[GGA-PBEsol] SrPtSbAs (P-1, No. 2): volume = 24.0 Å³/atom
[GGA-PBEsol] Fe2PtCoNi4 (P4/mmm, No. 123): density = 11.04 g/cm³, mean distance to the nearest neighbour = 2.480 Å, lattice constant a = 3.552 Å, lattice constant c = 7.157 Å, mean distance from the Co site to its 12 nearest neighbours = 2.484 Å
[r²SCAN] Pd2NiSn4 (C2/m, No. 12): density of states within about 0.2 eV of the Fermi level = 0.377 states/eV per atom
[HSE06+D3(BJ)] LaInCl6 (C2/c, No. 15), on the lattice of YInCl6: calculated band gap = 4.96 eV
[HSE06@PBE] RbGaHf2O6 (P4/mmm), +1.5% biaxial strain in the (110) plane: calculated band gap = 3.22 eV
[GGA-PBEsol] Tl2Cu2ZrSe4 (C2/m, No. 12): volume = 22.5 Å³/atom
[GGA-PBEsol] AuNiP (P4/nmm): energy of formation = -0.13 eV/atom
[optB88-vdW] Li2CaZrAs4 (P4mm, No. 99), -0.75% biaxial strain in the (110) plane: volume = 19.3 Å³/atom
[WC] CaTcF6 (R-3, No. 148): energy relative to the P312 structure = 30.44 meV/atom
[r²SCAN] Fe2PtNiN (P4/mmm, No. 123), at 5 GPa: net moment = 1.31 μB/atom
[HSE06+D3] InSeCl7 (P1, No. 1), at 2 GPa: calculated smallest direct gap = 4.231 eV
[HSE] MgMnO3 (Cmcm, No. 63) (remark: not the ground state): largest spin moment on one atom = 2.704 μB; vs expt.: MgMnO3 (R-3): ordered moment = 2.527 μB (for Mn, 3 K, powder neutron diffraction)
[r²SCAN] Ru3Rh3Al2 (Pmmm): volume = 13.7 Å³/atom
[PET-MAD-S 1.6+D3(BJ) (machine-learned potential)] ordered GaI0.5Br0.5 (C2/m, No. 12), -2.4% biaxial strain in the (001) plane: energy relative to the unstrained cell = 6.413 meV/atom, mean in-plane stress, positive in tension = -1.292 GPa
[GAM] GaBiO (R-3m, No. 166): density of states within about 0.2 eV of the Fermi level = 0.320 states/eV per atom
[MACE-MPA-0 (machine-learned potential)] La4Ga2O (I4/mmm, No. 139): elastic constant C44 = 18.17 GPa, Poisson's ratio (Hill average) = 0.318, longitudinal speed of sound in a polycrystal = 3.978 km/s, transverse speed of sound in a polycrystal = 2.055 km/s, elastic Debye temperature = 227.6 K
[GGA-PBEsol] LuSb2O4Cl (P4/mmm, No. 123) (remark: doubtful): mean electronic relative permittivity = 6.346, long-wavelength refractive index (mean over directions) = 2.519
[DFT-LDA] SnPt2S3Se3 (P3m1), -0.8% biaxial strain in the (0001) plane: calculated smallest direct gap = 0.920 eV
[r2SCAN+D3(BJ)] WSe2 (P-6m2): volume = 22.4 Å³/atom; vs expt.: WSe2 (P63/mmc): volume = 20.15 Å³/atom (diffraction)
[rev-vdW-DF2] orthorhombic SnSe (Pnma, No. 62), +2.4% shear strain between [100] and [010]: mean electron mass = 0.14 m_e
[r2SCAN+D3(BJ)] HfZr2TiTe8 (P2/m, No. 10): energy of formation = -0.98 eV/atom
[DFT-LDA] Cr4Al3 (I4/mmm), +1.6% biaxial strain in the (001) plane (remark: doubtful): net moment = 0.13 μB/atom
[DFT-LDA] InAlS2Se (Cmc21), +3% biaxial strain in the (010) plane: hole mass (harmonic mean over directions) = 0.849 m_e
[r²SCAN] Rh4Zn3Sb (I4/mmm, No. 139): density of states within about 0.2 eV of the Fermi level = 0.201 states/eV per atom
[GFN1-xTB (tight binding)] Ge3Si2C (P3m1, No. 156), at 6 GPa: volume = 18.6 Å³/atom
[HSE] C2H8MnN2O4Te2 (P2_1/c, No. 14), at 8 GPa: calculated band gap = 2.47 eV
[r2SCAN+rVV10] ZnHg2S2Se (C2, No. 5): hole mass (harmonic mean over directions) = 0.778 m_e
[optPBE-vdW] R-phase NiTi (P-3, No. 147), +2.25% shear strain between [0001] and [1-100]: density of states within about 0.4 eV of the Fermi level = 1.221 states/eV per atom
[r2SCAN+D4] CO2 (Pbcn, No. 60), at 2 GPa: calculated band gap = 7.31 eV
[GGA-PBEsol] 6H-Ba3SrTa2O9 (remark: doubtful): hole mass (harmonic mean over directions) = 3.412 m_e
[DFT-LDA] Ga5Al3AsSb7 (Pmm2, No. 25): volume = 27.6 Å³/atom
[r2SCAN+rVV10] Ca2Co3Ag (R-3m): volume = 17.1 Å³/atom